Crystal	Symmetry	Case	observed	Method	Remark	Result
ordered In₀.₅Ga₀.₅N	No. 156	-	-	GGA-PBEsol	-	bulk modulus B_0 153 GPa
ordered NiSi₀.₇₅Ge₀.₂₅	No. 6	-	-	GGA-PBE	-	smallest first-neighbour distance of silicon 2.282 Å; maximum distance from Si to its first-shell neighbors 2.744 Å
NbP (niobium monophosphide)	No. 109	-	-	r²SCAN	-	average volume per atom 16 Å³/atom
ordered Si₀.₅Ge₀.₅	No. 166	ε_biax = +2% in the (101̄0) plane	Si0.5Ge0.5 (diamond-type random alloy, Fd-3m): highest zone-centre phonon = 490 cm⁻¹ (film, 300 K, Raman scattering)	GGA-PBE	without LO-TO splitting	highest optical phonon frequency at Γ 460 cm⁻¹
ZrN	P63/mmc	-1.5% biaxial strain in the (0001) plane, other dimensions held	-	GGA-PBE	without LO-TO splitting	highest optical phonon frequency at Γ 634 cm⁻¹
Pb2ZrSnO6	Fm-3m	at 7.5 GPa	-	mBJ	-	calculated band gap 3.7 eV
HfSSe	No. 10	+0.5% strain applied along the [001] axis	-	PET-OMat-S+D3(BJ) (machine-learned potential)	-	lowest optical-branch frequency at the BZ center (negative for an imaginary mode) 60.85 cm⁻¹
hexagonal antiperovskite Ba₃NBi	-	-	-	MACE-MPA-0 (machine-learned potential)	-	average volume per atom 36 Å³/atom
KBiSn₂O₆	No. 38	+2% strain applied along the [010] axis	-	GGA-PBE	-	effective mass of electrons 0.32 m_0
BeAl₂O₄ (beryllium aluminum oxide)	No. 62	-	volume = 8.12 Å³/atom (298 K, diffraction)	MACE-MPA-0 (machine-learned potential)	-	average volume per atom 8 Å³/atom
alpha-Ti	P63/mmc	-	volume = 17.64 Å³/atom (diffraction)	DFT-LDA	-	average volume per atom 16 Å³/atom
HfVMn	No. 74	[001] axis strained by +2%, remaining dimensions unchanged	-	LAK	-	DOS within ~0.2 eV of E_F 0.493 states/eV per atom